SCAN0 gives CdInGaSe2Te2 in C2, monoclinic a computed Eg of 2.63 eV. optB86b-vdW predicts that Ti3Ta3Al2C4 in P-3m1, trigonal has a DOS within ~0.4 eV of EF of 0.313 states/eV per atom. PBEsol gives ZrAl3-type Pd3In (uniaxial [001] strain of +1%) a lowest zone-center optical phonon frequency (negative if imaginary) of 102.5 cm-1. PET-MAD-S 1.6 (machine-learned potential) predicts that LaCuAs2 in R-3m, rhombohedral has an atomic volume of 20.8 Å3/atom. r2SCAN predicts that La4SnPb3O4 in I4mm, tetragonal has an atomic volume of 24.1 Å3/atom. LDA predicts that BaMgCdGe2 in F222, orthorhombic has an atomic volume of 23.5 Å3/atom. r2SCAN gives AgCuPS4 in I-4 (-3% biaxial strain in the (001) plane) a lowest zone-center optical phonon frequency (negative if imaginary) of 50.00 cm-1. r2SCAN gives Ga5N2As2Sb in R3m, rhombohedral a lowest zone-center optical phonon frequency (negative if imaginary) of 38.90 cm-1. r2SCAN gives NbIrCo in P63/mmc (+3.6% uniaxial strain along [11-20]) an atomic volume of 14.0 Å3/atom. MACE-MPA-0+D3(BJ) (machine-learned potential) predicts that tristrontium silicate in P-43m, cubic has a formation enthalpy of -3.16 eV per atom. r2SCAN+rVV10 predicts that TiMo2Al9 in Fmmm has a formation enthalpy of -0.38 eV per atom. r2SCAN gives Ag5In in C2/m (remark: without LO-TO splitting) a top zone-centre optical mode of 159 cm-1. r2SCAN+SOC predicts that CaMg2VO4 in Cmmm, orthorhombic (remark: not the ground state) has a net magnetization of 0.37 μB/atom. PBEsol gives YSc2InN in P4/mmm, tetragonal (uniaxial [110] strain of -0.75%) a DOS within ~0.2 eV of EF of 0.455 states/eV per atom, a strain energy Es of 0.727 meV per atom and a uniaxial normal stress (compression negative) of -1.688 GPa. PET-OMAD-S (machine-learned potential) predicts that Pb2MgSnTe4 in P2/m has a GH of 24.08 GPa, a VRH-averaged elastic modulus E of 61.01 GPa, a Hill-averaged Poisson ratio of 0.267, a polycrystalline longitudinal sound velocity of 3.250 km/s, a vt (polycrystal) of 1.833 km/s and a Debye temperature (elastic) of 193.4 K. PBEsol gives V6ZnAu in Pm-3, cubic a net magnetization of 0.21 μB/atom. LDA predicts that HfZr3Br8 in R3m, rhombohedral (in the HfZr3Cl8 lattice) has a computed direct band gap of 0.329 eV. HSE06+D3(BJ) gives RaIn2Br6 in R3 an atomic volume of 37.7 Å3/atom. PBEsol gives Ga7P3As3Sb in R3m, rhombohedral (uniaxial [0001] strain of -1.2%) a strain energy Es of 1.337 meV per atom and a uniaxial normal stress (compression negative) of -1.593 GPa. rigid-ion Morse (force field) gives GdScO3 in Pnma (+3% uniaxial strain along [100]) a strain energy Es of 8.316 meV per atom and a uniaxial normal stress (compression negative) of 6.958 GPa. MACE-MPA-0 (machine-learned potential) predicts that CuAgAl10 in C2/m, monoclinic has an incompressibility of 87 GPa. PBEsol predicts that Mg3Zn4Te7 in R3m, rhombohedral has a harmonic mean of the directional hole effective masses of 0.282 m_e, a GH of 16.61 GPa, a VRH-averaged elastic modulus E of 44.17 GPa, a c11 of 69.58 GPa and a c12 of 30.42 GPa. N12 predicts that chalcopyrite copper indium diselenide in I-42d, tetragonal has a computed Eg of 0.00 eV. Experiment gives it a band gap of 0.98 eV (chalcopyrite). PBEsol gives ScV3B8 in P6/mmm a c33 of 477.6 GPa, a c44 of 250.5 GPa, a Hill-averaged Poisson ratio of 0.143, a polycrystalline longitudinal sound velocity of 11.21 km/s, a vt (polycrystal) of 7.232 km/s and a Debye temperature (elastic) of 1176 K. r2SCAN predicts that LaAg2Zn2 in Fmmm, orthorhombic has an atomic volume of 20.8 Å3/atom. LDA predicts that Ba4Sr2ZrO8 in I4/mmm, tetragonal (remark: doubtful) has a harmonic mean of the directional hole effective masses of 0.927 m_e. r2SCAN predicts that BaAuCuZn in R3m, rhombohedral has an atomic volume of 24.1 Å3/atom. HSE03+SOC gives ZrSe3 in P21/m (-1.5% biaxial strain in the (001) plane) a computed Eg of 0.56 eV. Experiment gives unstrained ZrSe3 (P21/m) a band gap of 1.1 eV (single crystal, 295 K, optical absorption). HSE06 gives Bi2Ir in Fm-3m, cubic a DOS within ~0.2 eV of EF of 0.456 states/eV per atom and an average band velocity magnitude at EF of 8.929 10⁵ m/s. MACE-MPA-0 (machine-learned potential) gives Ba3MgO4 in Cmmm an atomic volume of 19.5 Å3/atom. r2SCAN gives YIrZn in Cmcm a theoretical density of 10.18 g cm⁻³, a mean nearest-neighbour distance of 2.709 Å, a lattice parameter a of 4.129 Å, a lattice parameter b of 9.889 Å, a c lattice constant of 5.540 Å and a mean distance d_avg of the 11 nearest atoms from the Ir site of 2.887 Å. PBEsol predicts that GaAl3P3Sb in Cm (remark: without LO-TO splitting) has a top zone-centre optical mode of 420 cm-1.